| Compound | Space group | Case | Method | Result | experiment |
|---|---|---|---|---|---|
| CrMoO6 | No. 123 | 7.5 GPa | SevenNet-l3i5 (machine-learned potential) | volume 13.0 Å^3/atom | - |
| SrRu2As2 | No. 139 | - | DFT-r2SCAN | lowest zone-center optical phonon frequency (negative if imaginary) 92.79 1/cm | - |
| AgBiO2 | R-3m | - | DFT-PBE | effective mass of electrons 0.44 m_e | - |
| rock-salt rubidium chloride | No. 225 | - | DFT-PBE | volume 37.6 Å^3/atom | volume = 35.63 Å³/atom (diffraction) |
| Cr5Te8 | C2/m | +2% biaxial strain in the (001) plane | DFT-PBE | magnetic moment per atom 0.65 μB/atom | unstrained CrTe1.6 (alloy, C2/m): saturation moment per atom = 0.9231 μB (saturation magnetization) |
| ZrW3C4 | No. 166 | - | vdW-DF | DOS within ~0.2 eV of EF 0.464 states/eV per atom | - |
| WMo3S7Se | No. 156 | - | PBE+D3(BJ) | formation energy from the elements -0.95 eV/atom | - |
| ZrNb5N6 | No. 65 | - | TPSS | DOS within ~0.4 eV of EF 0.442 states/eV per atom | - |